Computed values

When NaH2N (Fddd) is measured, the highest zone-centre phonon is 3261 cm⁻¹ (powder, 295 K, Raman spectroscopy). We ran r2SCAN on NaH2N (space group Pmmn) (remark: without LO-TO splitting) and found that its highest optical phonon frequency at Γ is 3455 cm^-1.